LaTaN₂O (No. 99) by SevenNet-l3i5+D3(BJ) (machine-learned potential) => C44 53.85 GPa, Poisson's ratio from the Hill-averaged bulk and shear moduli 0.295
Sc₄Sb₂PS (No. 123) by PET-OMAD-S (machine-learned potential) => C44 31.36 GPa, Poisson's ratio from the Hill-averaged bulk and shear moduli 0.260, polycrystalline longitudinal sound velocity 5.600 km s⁻¹, transverse elastic wave velocity in the polycrystal 3.188 km s⁻¹, elastic-constant Debye temperature T_D 380.8 K
SrPbSSe (No. 160), on the lattice of SrCaSSe by MACE-MPA-0 (machine-learned potential) => C44 46.90 GPa, Poisson's ratio from the Hill-averaged bulk and shear moduli 0.299, polycrystalline longitudinal sound velocity 4.086 km s⁻¹, transverse elastic wave velocity in the polycrystal 2.188 km s⁻¹, elastic-constant Debye temperature T_D 241.9 K
ordered RuMoSi₁.₅Ge₀.₅ (No. 99) by PET-OMat-S (machine-learned potential) => C44 65.94 GPa, Poisson's ratio from the Hill-averaged bulk and shear moduli 0.349, polycrystalline longitudinal sound velocity 6.022 km s⁻¹, transverse elastic wave velocity in the polycrystal 2.902 km s⁻¹, elastic-constant Debye temperature T_D 406.0 K
RuAl₂ (No. 225), on the lattice of PtAl2 by r2SCAN => C44 43.21 GPa, Poisson's ratio from the Hill-averaged bulk and shear moduli 0.334, polycrystalline longitudinal sound velocity 5.855 km s⁻¹, transverse elastic wave velocity in the polycrystal 2.924 km s⁻¹, elastic-constant Debye temperature T_D 378.9 K [expt.: unstrained RuAl2 (orthorhombic TiSi2 type, Fddd): Debye temperature 520 K (ceramic, from elastic constants, ultrasonic pulse echo)]
Pt3Co5Pd2 (P3m1) by PET-OMat-S (machine-learned potential) => C44 53.68 GPa, Poisson's ratio from the Hill-averaged bulk and shear moduli 0.329, polycrystalline longitudinal sound velocity 4.683 km s⁻¹, transverse elastic wave velocity in the polycrystal 2.366 km s⁻¹, elastic-constant Debye temperature T_D 331.8 K
Ir₂Co₄PtGeSi₄ (No. 107) by MACE-MPA-0 (machine-learned potential) => C44 43.77 GPa, Poisson's ratio from the Hill-averaged bulk and shear moduli 0.374, polycrystalline longitudinal sound velocity 5.085 km s⁻¹, transverse elastic wave velocity in the polycrystal 2.280 km s⁻¹, elastic-constant Debye temperature T_D 333.1 K
Co₃AsO₈ (No. 166) by PET-OMat-S (machine-learned potential) => C44 65.11 GPa, Poisson's ratio from the Hill-averaged bulk and shear moduli 0.253, polycrystalline longitudinal sound velocity 6.047 km s⁻¹, transverse elastic wave velocity in the polycrystal 3.478 km s⁻¹, elastic-constant Debye temperature T_D 522.8 K
FeCo2InN (P4/mmm) by HSE06 (remark: doubtful) => C44 82.67 GPa, Poisson's ratio from the Hill-averaged bulk and shear moduli 0.282, polycrystalline longitudinal sound velocity 5.972 km s⁻¹, transverse elastic wave velocity in the polycrystal 3.288 km s⁻¹, elastic-constant Debye temperature T_D 483.1 K
CaSnSb₂ (No. 122) by PET-OMAD-S (machine-learned potential) (remark: doubtful: the cell is unstable against strain in DFT) => C44 10.58 GPa, Poisson's ratio from the Hill-averaged bulk and shear moduli 0.319, polycrystalline longitudinal sound velocity 3.377 km s⁻¹, transverse elastic wave velocity in the polycrystal 1.740 km s⁻¹, elastic-constant Debye temperature T_D 177.6 K
K6OSe2 (P-3m1) by MACE-MPA-0 (machine-learned potential) => C44 13.11 GPa, Poisson's ratio from the Hill-averaged bulk and shear moduli 0.237, polycrystalline longitudinal sound velocity 3.696 km s⁻¹, transverse elastic wave velocity in the polycrystal 2.169 km s⁻¹, elastic-constant Debye temperature T_D 231.8 K
In7NP6 (I-4m2) by PET-MAD-S 1.6+D3(BJ) (machine-learned potential) => C44 45.01 GPa, Poisson's ratio from the Hill-averaged bulk and shear moduli 0.305, empirical Vickers hardness estimate 5.051 GPa, polycrystalline longitudinal sound velocity 4.866 km s⁻¹, transverse elastic wave velocity in the polycrystal 2.578 km s⁻¹, elastic-constant Debye temperature T_D 298.9 K
ordered PdS₀.₅Se₀.₅ (No. 115) by SevenNet-0 (machine-learned potential) => C44 9.19 GPa, Poisson's ratio from the Hill-averaged bulk and shear moduli 0.435, polycrystalline longitudinal sound velocity 3.974 km s⁻¹, transverse elastic wave velocity in the polycrystal 1.352 km s⁻¹, elastic-constant Debye temperature T_D 165.7 K
Cd₂SnS₂Te (No. 156) by PET-MAD-S 1.6 (machine-learned potential) => C44 19.96 GPa, Poisson's ratio from the Hill-averaged bulk and shear moduli 0.346, polycrystalline longitudinal sound velocity 3.628 km s⁻¹, transverse elastic wave velocity in the polycrystal 1.760 km s⁻¹, elastic-constant Debye temperature T_D 204.0 K
Hf₃Fe₂Cu (No. 123) by MACE-MPA-0 (machine-learned potential) => C44 53.81 GPa, Poisson's ratio from the Hill-averaged bulk and shear moduli 0.308, polycrystalline longitudinal sound velocity 4.161 km s⁻¹, transverse elastic wave velocity in the polycrystal 2.193 km s⁻¹, elastic-constant Debye temperature T_D 289.8 K
W₂GaC (No. 194) by SevenNet-0 (machine-learned potential) => C44 34.61 GPa, Poisson's ratio from the Hill-averaged bulk and shear moduli 0.382, polycrystalline longitudinal sound velocity 4.326 km s⁻¹, transverse elastic wave velocity in the polycrystal 1.894 km s⁻¹, elastic-constant Debye temperature T_D 267.8 K
ordered Mg₀.₂₅Hg₀.₇₅Se₀.₂₅Te₀.₇₅ (No. 160) by r2SCAN => C44 12.09 GPa, Poisson's ratio from the Hill-averaged bulk and shear moduli 0.345, polycrystalline longitudinal sound velocity 2.978 km s⁻¹, transverse elastic wave velocity in the polycrystal 1.447 km s⁻¹, elastic-constant Debye temperature T_D 150.6 K
Mg₂ZnSb₂ (No. 156) by PET-MAD-S 1.6 (machine-learned potential) => C44 14.19 GPa, Poisson's ratio from the Hill-averaged bulk and shear moduli 0.312, polycrystalline longitudinal sound velocity 3.919 km s⁻¹, transverse elastic wave velocity in the polycrystal 2.049 km s⁻¹, elastic-constant Debye temperature T_D 234.4 K
Co₃PtCu (No. 160) by EAM (force field) => C44 48.92 GPa, Poisson's ratio from the Hill-averaged bulk and shear moduli 0.351, polycrystalline longitudinal sound velocity 4.390 km s⁻¹, transverse elastic wave velocity in the polycrystal 2.104 km s⁻¹, elastic-constant Debye temperature T_D 306.9 K
Cd3Hg2S3Te2 (I-4m2) by PBEsol => C44 15.98 GPa, Poisson's ratio from the Hill-averaged bulk and shear moduli 0.380, polycrystalline longitudinal sound velocity 3.315 km s⁻¹, transverse elastic wave velocity in the polycrystal 1.456 km s⁻¹, elastic-constant Debye temperature T_D 160.1 K
CaAl₂SnO₆ (No. 164) by MACE-MPA-0+D3(BJ) (machine-learned potential) => C44 96.16 GPa, Poisson's ratio from the Hill-averaged bulk and shear moduli 0.357
FePt₄Pd₄ (No. 139) by EAM (force field) => C44 92.96 GPa, Poisson's ratio from the Hill-averaged bulk and shear moduli 0.376, polycrystalline longitudinal sound velocity 4.635 km s⁻¹, transverse elastic wave velocity in the polycrystal 2.064 km s⁻¹, elastic-constant Debye temperature T_D 285.1 K
Mn₄FePtPd₄ (No. 99), on the lattice of Mn4FePtNi4 by MACE-MPA-0 (machine-learned potential) => C44 162.8 GPa, Poisson's ratio from the Hill-averaged bulk and shear moduli 0.352, polycrystalline longitudinal sound velocity 4.633 km s⁻¹, transverse elastic wave velocity in the polycrystal 2.216 km s⁻¹, elastic-constant Debye temperature T_D 317.7 K
SrPd₂CdAl (No. 119), on the lattice of SrPd2GaAl by PET-OMat-S (machine-learned potential) => C44 23.98 GPa, Poisson's ratio from the Hill-averaged bulk and shear moduli 0.411, polycrystalline longitudinal sound velocity 4.037 km s⁻¹, transverse elastic wave velocity in the polycrystal 1.567 km s⁻¹, elastic-constant Debye temperature T_D 192.7 K
SbGaCl₆ (No. 148) by SevenNet-0 (machine-learned potential) => C44 19.45 GPa, Poisson's ratio from the Hill-averaged bulk and shear moduli 0.142, polycrystalline longitudinal sound velocity 3.361 km s⁻¹, transverse elastic wave velocity in the polycrystal 2.171 km s⁻¹, elastic-constant Debye temperature T_D 237.2 K
rutile GeO2 (P42/mnm) by rigid-ion Morse (force field) => C44 168.9 GPa, Poisson's ratio from the Hill-averaged bulk and shear moduli 0.256, polycrystalline longitudinal sound velocity 9.015 km s⁻¹, transverse elastic wave velocity in the polycrystal 5.164 km s⁻¹, elastic-constant Debye temperature T_D 809.3 K [expt.: C44 161.5 GPa (rutile structure, 298 K), Poisson's ratio 0.26 (tetragonal), longitudinal speed of sound 8.56 km/s (rutile, 298 K), transverse speed of sound 4.9 km/s (rutile, 298 K), Debye temperature 870 K (tetragonal)]
ordered GaAs₀.₂Sb₀.₈ (No. 82) by PBEsol => C44 40.18 GPa, Poisson's ratio from the Hill-averaged bulk and shear moduli 0.252, empirical Vickers hardness estimate 4.834 GPa, polycrystalline longitudinal sound velocity 4.169 km s⁻¹, transverse elastic wave velocity in the polycrystal 2.402 km s⁻¹, elastic-constant Debye temperature T_D 263.9 K
Ir₃Pb₄ (No. 166) by MACE-MPA-0 (machine-learned potential) => C44 54.99 GPa, Poisson's ratio from the Hill-averaged bulk and shear moduli 0.354, polycrystalline longitudinal sound velocity 3.344 km s⁻¹, transverse elastic wave velocity in the polycrystal 1.589 km s⁻¹, elastic-constant Debye temperature T_D 187.2 K
Mn₃GeTe₄ (No. 121) by PET-OMat-S (machine-learned potential) (remark: not the ground state) => C44 10.94 GPa, Poisson's ratio from the Hill-averaged bulk and shear moduli 0.321, polycrystalline longitudinal sound velocity 2.917 km s⁻¹, transverse elastic wave velocity in the polycrystal 1.496 km s⁻¹, elastic-constant Debye temperature T_D 155.7 K
Mo₃Ta₅ (No. 123) by PET-OMat-S (machine-learned potential) => C44 40.83 GPa, Poisson's ratio from the Hill-averaged bulk and shear moduli 0.380, polycrystalline longitudinal sound velocity 4.458 km s⁻¹, transverse elastic wave velocity in the polycrystal 1.963 km s⁻¹, elastic-constant Debye temperature T_D 255.7 K
HfAgSi₂ (No. 129) by HISS => C44 87.43 GPa, Poisson's ratio from the Hill-averaged bulk and shear moduli 0.249, polycrystalline longitudinal sound velocity 5.294 km s⁻¹, transverse elastic wave velocity in the polycrystal 3.062 km s⁻¹, elastic-constant Debye temperature T_D 397.1 K
LiVC₂O₆ (No. 148) by r2SCAN => C44 30.24 GPa, maximum atom-resolved spin moment 1.688 μB, Poisson's ratio from the Hill-averaged bulk and shear moduli 0.257, polycrystalline longitudinal sound velocity 6.729 km s⁻¹, transverse elastic wave velocity in the polycrystal 3.849 km s⁻¹, elastic-constant Debye temperature T_D 608.2 K